Simulation summary

| Formula | Symmetry | Case | Functional | Result | experiment |
|---|---|---|---|---|---|
| CdGe₂I₆ | Pm | - | r²SCAN+D4 | density 4.93 g/cm³; energy above competing phases 58 meV/atom | - |
| pyrite-type manganese diselenide | - | double counting: following, kelvin: 600 | PBEsol+DMFT at 600 K | magnetic ions' share of the states at the poorer edge of that gap 12 % | - |
| vacancy-ordered double perovskite Rb2TeCl6 | Fm-3m | - | r2SCAN | volume 30 Å³ per atom | volume 29.77 Å³/atom (diffraction) |
| VOs3 | P63/mmc | - | PBE | shear modulus 164 GPa; Young's modulus 425 GPa | - |
| Lu₂Cd₂O₅ | Cmcm | - | HSE06 | formation energy -2.4 eV per atom | - |
| LaZrGe | I4/mmm | no spin | r2SCAN | calculated band gap 0.0 eV | - |
| MnNb₃S₆ | P6₃22 | - | r2SCAN | volume 18 Å³ per atom | - |
| K₂CdSiS₄ | C2 | - | r²SCAN+rVV10 | volume 26 Å³ per atom | - |
| MnNbO₄ | C2/m | - | r2SCAN | density 4.59 g/cm³; energy above competing phases 22 meV/atom; cohesive energy 6.04 eV/atom | MnNbO4 (rutile, P42/mnm): density 5.02 g/cm³ (293 K, pycnometry) |
| KAuO | I4/mmm | - | PBE | volume 23 Å³ per atom | - |
| Mg5V3O8 | P2 | - | r²SCAN+U | volume 10 Å³ per atom | - |
| ZrPt | P6₃/mmc | - | PBE | density 11.37 g/cm³; energy above competing phases 219 meV/atom; cohesive energy 6.75 eV/atom; states at Fermi level 0.80 per eV per atom | - |